Calculated properties

r²SCAN gives Ag1 B1 F5 in P4/n, no. 85 a mean atomic volume of 12.6 Å3/atom. Measurements on Ag1 B1 F5 (P4/n) find a volume of 12.86 Å³/atom (diffraction).

r²SCAN gives ordered Ga₀.₇₅Al₀.₂₅N in P4̄3m, no. 215 a mean atomic volume of 11.1 Å3/atom.

r²SCAN predicts that Ca1 O4 Ru1 in P1̄, no. 2 has a mean atomic volume of 12.8 Å3/atom.

r²SCAN gives Ba1 N1 Nb1 O2 in P4mm, no. 99 a mean atomic volume of 14.7 Å3/atom.